formula	space group	case	method	computed band-gap energy [eV]	observed
Zr3Bi2Sb	Cmcm, orthorhombic	-	HSE06	0.00	-
AuAgS4	P2/c, monoclinic	(001) in-plane biaxial strain of +3%	B1WC	1.34	-
Ca2Rh	I4/mmm	-	OFR2	0.00	-
SrMg2Te3	P-3m1	-	r2SCAN	1.61	-
CsGeSbBr6	P312, trigonal	-	HSE06	3.45	-
Sb2MoO6	Aea2, orthorhombic	-	HSE06	2.82	-
Ba3Al2In4	C2/m, monoclinic	-	HSEsol	0.00	-
Ga3Al3Sb2PAs3	Cm, monoclinic	-	PBEsol	0.80	-
HfZr3STe7	P3m1, trigonal	P = 3 GPa	r2SCAN+rVV10	0.00	-
PbAg2C2O6	P-3, trigonal	-	mBEEF	3.33	-
Sr2TaO4	I4/mmm, tetragonal	-	SCAN+rVV10	0.00	-
Sr4Zn2N2AsP	Pm, monoclinic	-	PBEsol0	2.21	-
AuCuAs2O2Se2	P-4m2, tetragonal	-	revTPSS	0.00	-
BePb3S4	I-42m, tetragonal	-	B3LYP	1.28	-
SrMg3PbN4	Cm, monoclinic	-1.5% axial strain in the [001] direction	HSE06	1.31	-
Si2SO3	P1, triclinic	P1 ordered phase, 42% dissimilar pairs	DSH	7.52	-
Rb4ZrTiSb4	I222, orthorhombic	-	PBEsol+DMFT	0.00	-
MgZn3STe3	Amm2, orthorhombic	-	evGW0@r2SCAN	1.81	-
LuCuO2	R-3m, rhombohedral	-2.4% axial strain in the [1-100] direction	HSE06	3.80	-
In2Al2NAs3	Amm2	+6.75% shear strain between [100] and [001]	HSE06	0.00	-
In6NP4As	P3m1	-	TPSS	0.00	-
Sn3SSe5	Cm, monoclinic	-	r2SCANh	1.44	Sn3SSe5 (alloy, P-3m1): optical gap = 1.41 eV (300 K, piezoreflectance)
Mo2VSi2	P4/mbm, tetragonal	(001) in-plane biaxial strain of -1.2%	r2SCAN	0.00	-
ZnNiN	P4/mmm	-	PBEsol+DMFT	0.00	-